Q: What does HSE06 give for a vacancy on the Si site near the interface of the ZrO2/SiO2 layers on Si(001) (1.7 Å into the Si from interface 1, upper (001) face of Si against SiO2, site bonded to 4 Si, EF at the Si VBM, vs. Si) (remark: one site in one model; the defect moves or rebonds away from this site; not checked against measurements)?
A: The ΔEf, charge state +2 is 3.17 eV.

Q: What does transition-state theory with Eckart tunneling on ωB97M-V//ωB97X-D3(BJ) give for the gas-phase silylation reaction Ti(CH3)Cl3 + Si2Cl6 → Ti(SiCl3)(CH3)Cl2 + SiCl4 (remark: not checked against measurements)?
A: The log10 k_HPL at 100 °C (k in cm³/molecule/s) is -45.4, the log10 k_HPL at 200 °C (k in cm³/molecule/s) is -39.2, the log10 k_HPL at 300 °C (k in cm³/molecule/s) is -35.1 and the log10 k_HPL at 400 °C (k in cm³/molecule/s) is -32.2.

Q: What does PBE0-D3(BJ)/SMD//B3LYP-D4 give for the aqueous cleavage of the In-N bond of In(OH)F(H2O)-NHIn(OH)2(H2O) (a cluster model of InN) by HF with H3O⁺ (3 further explicit waters, etchant at 1 mol/L, its parts already together, a path on which the metal first binds the new group) (remark: this method missed its lab check; includes the metal's uptake of water; the metal may hold too few waters; forms with a further bridge, which can be much lower, were left out)?
A: The Gibbs energy of the second transition state relative to the separated reactants (In-O forms, In-N breaks and H transfer, 25 °C) is -20.5 kJ/mol and the ΔG of the product complex vs. separated reactants (25 °C) is -124.4 kJ/mol.

Task: estimate the r2SCAN result for an O atom (bonded to 3 Ga; 2.41 Å from the defect) at an O vacancy holding one H (charge -1; as H on metal; the missing O was bonded to 3 Ga; nearest metals Ga at 1.6 Å, Ga at 1.8 Å, Ga at 2.5 Å, Ga at 3.4 Å and Ga at 3.6 Å) in non-crystalline In-Ga oxide of metal composition In:Ga = 1:5 (remark: such values missed their lab check; a learned potential made the glass; metals trap two of the electrons, and in HSE06 such forms are almost never as stable as charge +1).
Answer: ¹⁷O quadrupole coupling constant (C_Q) 5.60 MHz and asymmetry parameter of the nuclear quadrupole interaction 0.51

Task: estimate the RPBE result for diffusion of the interstitial F along the (211) twin boundary in C11b WSi2 (remark: not checked against measurements; some host atoms leave their sites in the lowest form).
Answer: [1-20] migration barrier 1.11 eV, [21-5] migration barrier 1.11 eV, lowest activation energy for migration along the boundary minus that in the bulk 0.84 eV and migration barrier in the easiest direction minus the bulk's, plus the segregation energy -2.18 eV

Task: estimate the LAK on r2SCAN geometries result for a Ga atom (bonded to 4 O; 3.13 Å from the defect) at an O vacancy (charge 0; the missing O was bonded to 1 In, 1 Ga and 2 Zn; nearest metals Ga at 1.6 Å, In at 1.6 Å, Zn at 2.7 Å, Zn at 2.9 Å and Ga at 3.1 Å) in amorphous In-Ga-Zn oxide (In:Ga:Zn = 1:1:2) (remark: such values missed their lab check; a learned potential made the glass).
Answer: nuclear quadrupole coupling constant C_Q of ⁷¹Ga 22.3 MHz

Task: estimate the r2SCAN+rVV10 result for o-ZrO2 (Pca2₁, polar) with 1.56% of O sites vacant and uncompensated (film normal (001), 0% biaxial strain, Zr32O63 supercell, collective polarization reversal by polar-spacer layer role swap) (remark: this method missed its lab check; real films switch at far lower fields).
Answer: intrinsic Ec from the steepest slope of the path (forward) 10.9 MV/cm and intrinsic Ec from the steepest slope of the path (backward) 9.0 MV/cm

Task: estimate the r2SCAN on HSE06 geometries result for Ti replacing Mg adjacent to B replacing Mg in MgO (magnesia) (charge +1, spin 1, about C1 symmetry, nucleus: Ti with 6 O at 2.08 to 2.25 Å, part of the defect and with the most spin) (remark: transition-metal guests' couplings missed their lab check; the orbital term is left out, and may be large; in a test radical the isotropic part was over 25% off the all-electron value).
Answer: ⁴⁷Ti anisotropic hyperfine coupling b (A∥ = a + 2b) -7.11 MHz

Task: estimate the optB86b-vdW on r2SCAN geometries result for Y migration by the vacancy mechanism in IrAl [Pm-3m] (on Al's site, paired with a vacancy of Al) (remark: not checked against measurements).
Answer: impurity–vacancy binding energy (positive if attractive) 0.03 eV

Task: estimate the r2SCAN result for a H interstitial adjacent to a Ga-site vacancy in β-gallium(III) oxide (at the Ga site with 4 O neighbors (average distance 1.84 Å), spin moment 1 μB in the +1 charge state and 2 μB in the 0 charge state, with the +1 charge state in a metastable structure) (remark: may be a broken-symmetry spin state; one charge is never the lowest (negative U); the spin is unsure; the host also self-traps holes; from an extrapolated curve; such barriers missed their lab check, and real ones can be far lower).
Answer: classical hole-capture energy barrier from the crossing of the configuration-coordinate curves, initial charge 0 0.15 eV and nonradiative hole capture barrier in the Marcus approximation, charge state 0 before capture 0.14 eV

Q: What does r2SCAN give for In replacing W in W2C (tungsten semicarbide) [P-31m]?
A: The In Bader charge is 0.84 e, the In magnetic moment is 0 μB, the relaxation volume ΔV_rel is 5.0 Å^3, the d_min(In-C) is 2.25 angstrom and the d_min(In-W) is 2.85 angstrom.

Q: What does PBEsol give for diffusion of the pair of substitutional Zn and a vacancy on Si sites along the (211) twin boundary in C11b MoSi2 (remark: not checked against measurements)?
A: The [1-20] migration barrier is 1.66 eV, the [21-5] migration barrier is 1.66 eV and the lowest activation energy for migration along the boundary minus that in the bulk is 1.06 eV.

Q: What does DD-r2SCAN give for Y replacing Hf adjacent to Al replacing Hf in o-hafnia [Pca21] (energetically preferred configuration in each charge state) (remark: not checked against measurements)?
A: The relaxation volume in charge state 0 is 6.6 Å^3, the formation energy sensitivity to equibiaxial tensile strain in the (001) plane for the defect with charge 0, ∂E_form/∂ε is -83 meV/% and the strain derivative of the defect formation energy under uniaxial tension along [100], charge state 0 is 11 meV/%.

Q: What does r2SCAN+rVV10//rev-vdW-DF2 give for O2(ads) → 2 O(ads) on Cp-covered Ir(111) (1.9 Cp nm⁻²) (supercell area of 1.61 nm²) (remark: not checked against measurements; an adsorbed state may be short-lived; the layer has a lower arrangement that the search missed)?
A: The reaction energy at infinite separation of the adsorbed species is -2.50 eV.

Q: What does PBEsol on r2SCAN geometries give for vacancy-assisted Ir migration in ZrC (zirconium monocarbide) [Fm-3m] (substitutional on the C site, paired with a C vacancy, chemical potentials limited by the elemental phases or spontaneous vacancy formation, competing compounds neglected) (remark: the same calculation in r2SCAN missed its lab check; diffusion in real samples may be far faster)?
A: The Q with thermal equilibrium vacancies (Zr-rich limit) is 2.15 eV and the Q with thermal equilibrium vacancies (C-rich limit) is 3.12 eV.

Q: What does r2SCAN give for carbon at the [1-10] tilt Σ11 (113) symmetric coincidence-site-lattice grain boundary in FCC Ag (one solute per 0.70 nm² of boundary area) (remark: not checked against measurements)?
A: The free-surface segregation energy, ΔE_seg^FS, relative to interstitial solute in bulk Ag, for the lowest-energy site on either fracture surface (negative = segregation favored) is -0.31 eV.

Q: What does HSE06-D3(BJ)//r2SCAN+rVV10 with a CCSD(T) cluster correction give for the reaction B(C2H5)2* → BH(C2H5)* + C2H4(g) (β-hydride elimination; the group's β H atom goes to the B atom that bore the alkyl) at the two atoms of one dimer (Ge-B(C2H5)2 and Ge-H) on otherwise H-covered Si(001)-2×1, with its top layer of Ge (cell area 2.36 nm²) (remark: not checked against measurements; no saddle was found)?
A: The Ea is 1.60 eV.

Q: What does r2SCAN+rVV10 give for the TiN/o-ZrO2/TiN stack in short circuit ((001)-oriented Pca2_1 film, Ti-terminated (111) electrodes) (8 cation planes thick, rock-salt TiN strained to fit the film, abrupt single-domain model, polarization counted from cubic fluorite, with 1/2 O removed and 1/2 N added for each outermost cation at its top interface, polarized toward the top interface, at the interface that the polarization points away from) (remark: not checked against measurements)?
A: The interlayer spacing between the last cation layer of the film and the first electrode layer is 2.77 angstrom, the buckling of the interfacial electrode plane is 0.15 angstrom, the electrode Bader charge (half nearest the interface) is 5.87 e/nm², the average Bader charge of the film's outermost O atoms is -1.41 e and the largest outward offset of the film's O from its terminal cation layer is 1.64 angstrom.

Q: What does rev-vdW-DF2//r2SCAN+rVV10 give for the etch step (*O)SiF3 + HCl(g) → *OH + SiClF3(g) (HCl breaking the last Si-O back bond; once the site has reacted with 2 HF; the site also has a dative bond to *NH2) on amorphous Si2N2O surface with 1.7 NH2/nm², 3.4 OH/nm² and 3.4 NH/nm² (at the Si that loses its 1.77 Å bond, starting from F at 1.64, 1.64, 1.67 Å, N at 1.75 Å and O at 1.77 Å, 1.18 nm² surface cell) (remark: not checked against measurements; its edge-sharing tetrahedra may be unusually reactive; one patch of a glass that a learned potential made; one site of one small amorphous model; the reference surface relaxed to a lower form; the surface is metastable, as it has a lower form)?
A: The ΔE (separated reactants → separated products) is 0.17 eV.

Q: What does RPBE//r2SCAN+rVV10 give for the reaction La* + 3 Cl* + 3 H(Me2amd)(g) → La vacancy + La(Me2amd)3(g) + 3 HCl(g) (Me2amd = N,N'-dimethylacetamidinate) at a top La atom (originally bonded to 8 Cl) on LaCl3 (10-10) (1.96 nm² supercell) (remark: r2SCAN+rVV10 missed its lab check on which materials etch)?
A: The overall ΔE per removed atom is 4.23 eV.

Task: estimate the r2SCAN result for AlAs (F-43m) with a substitutional carbon concentration of 1.4×10²¹ cm⁻³ (6.25% of the arsenic sublattice) (neutral dopants in a periodic supercell, lattice constants fixed at the undoped r2SCAN values, -43m site symmetry) (remark: not checked against measurements).
Answer: mean nearest-neighbour distance of carbon 2.025 angstrom, C displacement from the substitutional site 0.00 angstrom and average bond length of the replaced host atom before doping 2.459 angstrom

Q: What does r2SCAN+rVV10 give for the etch step (*N)2(*NH)SiCl + HCl(g) + H2O(g) → (*N)2SiCl2···*NH2 + H2O(g) (HCl adding across the Si-N back bond (to *NH), with H2O as the proton's relay) on β-Si3N4(0001) at surface densities of 6.0 Cl nm⁻² and 6.0 NH nm⁻² (cell area 1.50 nm²)?
A: The r(Si–Cl) (newly formed bond, product) is 2.26 angstrom and the r(N–H) (newly formed bond, product) is 1.03 angstrom.

Q: What does RPBE on rescaled PBEsol geometries give for the (100) surface of Pt [Fm-3m] (unreconstructed) (remark: not checked against measurements)?
A: The work function φ is 5.5 eV.
As measured, it has a work function of 5.75 eV (fcc, (100) face).

Q: What does r2SCAN give for Si_In substitutional defect in the In core of a 60° full dislocation in InP (indium(III) phosphide) [F-43m] (Burgers vector 1/2⟨110⟩, line along ⟨110⟩, glide plane (111), core structure: glide set, with a 5/7 ring and a single period, one defect per 16.7 Å of line) (remark: this method missed its lab check in Si; includes the potential of a charged line, which depends on the cell)?
A: The segregation energy to the dislocation with EF at VBM + 0.22 eV, sign chosen so that positive means attraction is 0.62 eV and the segregation energy to the dislocation with EF at VBM + 0.89 eV, sign chosen so that positive means attraction is 0.70 eV.

Task: estimate the r2SCAN with a full core hole result for the mean spectrum of 8 random O atoms in amorphous In-Ga oxide (In:Ga = 2:1) (defect-free, quenched sample 1, 1 eV broadening, energy scale calibrated to ZnO's measured peak) (remark: not checked against measurements; a learned potential made the glass).
Answer: O K-edge XAS peak cross-section (1st of 3 peaks) 0.90 Mb, O K-edge absorption cross section at the 2nd of 3 peaks 0.84 Mb and O K-edge absorption cross section at the 3rd of 3 peaks 0.36 Mb

Q: What does r2SCAN give for an O atom (bonded to 3 Ga at 1.85 to 2.05 Å) in non-crystalline In-Ga oxide of metal composition In:Ga = 1:1 (non-defective cell, melt-quench realization 7) (remark: such values missed their lab check; a learned potential made the glass)?
A: The ¹⁷O quadrupole coupling constant (C_Q) is 5.18 MHz and the asymmetry parameter of the nuclear quadrupole interaction is 0.69.

Q: What does LC-ωPBE-D3(BJ)/SMD//B3LYP-D4 with no outer waters give for the aqueous conversion of [Zr(C3H3O4)(OH)(H2O)4]²⁺ (pentagonal bipyramidal, singlet, ligand bound by 2 carboxyl O, protonated at carboxyl O) to [Zr(C3H3O4)(OH)(H2O)5]²⁺ (dodecahedral, singlet, ligand bound by 2 carboxyl O, protonated at carboxyl O) (balanced by liquid water; ligand, in any protonation state: malonate) (remark: not checked against measurements)?
A: The standard free energy change ΔG° at 25 °C is 10.9 kJ/mol.

Task: estimate the RPBE result for H diffusion along the Σ17 (410)[001] symmetric tilt grain boundary in fcc Cu (remark: the same calculation in r2SCAN missed its lab check).
Answer: energy difference between substitutional H and the most stable state of H there 0.32 eV and energy penalty for interstitial occupancy by H relative to its most stable state there 0.00 eV

Q: What does r2SCAN with HSE06 band edges give for C replacing O in cubic dysprosia (remark: a further charge may be stable)?
A: The most positive stable charge is 6 e.

Task: estimate the transition-state theory on rev-vdW-DF2//r2SCAN+rVV10 result for the etch step *Al + *OH + HF(g) + HF(g) → *Al-F + HF(g) + H2O(g) (HF turning OH into H2O, with a second HF as the proton's relay) on (OH + H)/AlN(10-10) (1 OH per top Al site, 1 H per top N site) (cell area 0.93 nm²) (remark: not checked against measurements; the products lie above the transition state; the surface is metastable, as it has a lower form).
Answer: log10 of the rate constant in s⁻¹ for passage from the adsorbed state through the TS at 25 °C 5.5, log10 of the rate constant in s⁻¹ for passage from the adsorbed state through the TS at 250 °C 8.2 and log10 of the rate constant in s⁻¹ for passage from the adsorbed state through the TS at 600 °C 9.7

Task: estimate the r2SCAN ΔSCF on r2SCAN+rVV10 geometries result for an O atom (bonded to C and Si, and to Ti of the surface) of intact adsorbed SiMe3(OMe) on clean C54-TiSi2(001) (adsorbed at an areal density of 0.64/nm²) (remark: not checked against measurements; the thin slab distorts; the surface is metastable, as it has a lower form; at best metastable, as a reacted form is lower; a bond of the surface opens).
Answer: core-level O 1s binding-energy shift (relative to O bonded to C and Si in gaseous SiMe3(OMe), after adding the adsorbate-free surface's work function) -0.16 eV, initial-state part of the O 1s shift (relative to O bonded to C and Si in gaseous SiMe3(OMe), after adding the adsorbate-free surface's work function) 2.16 eV and final-state (screening) part of the O 1s shift (relative to O bonded to C and Si in gaseous SiMe3(OMe), after adding the adsorbate-free surface's work function) -2.32 eV

Q: What does r2SCAN ΔSCF on r2SCAN+rVV10 geometries give for a surface Ga atom (bonded to 3 As, and to O of the adsorbate; 0.5 Å below the adsorbate-free surface's top heavy atom; one of 2 alike) beside intact adsorbed O2 on GaAs(110) (clean surface) (adsorbed at an areal density of 0.74/nm²) (remark: its lab check passed, but had no case like this; its calibration, in a metal, may not carry over; a bond of the surface opens)?
A: The Ga 2p3/2 binding energy (referenced to the vacuum level of the adsorbate-free surface, calibrated to one measured line) is 1122.08 eV.